Simulation summary

PBE0@PBE gives a sheet of α-GeSe (Pnma) (3 layers) an electron affinity of 3.10 eV. As measured, GeSe (Pnma) has an electron affinity of 4.27 eV (ionisation energy less the band gap). r²SCAN predicts that the (110) surface of CdO (Fm-3m) (6.6 Å film) has an average nearest-neighbor distance ⟨dNN⟩ of 2.260 angstrom, a slab thickness d between the centres of the outermost atoms of 4.858 angstrom and a separation of the closest pair of atoms of 2.253 angstrom. LDA predicts that zinc-blende Si0.5Ge0.5 has a V/N of 20.6 A^3/atom. r²SCAN gives wolframite-type scandium tantalate(010) (P2/c) (17.0-Å-thick slab) a calculated VBM–CBM gap of 4.54 eV.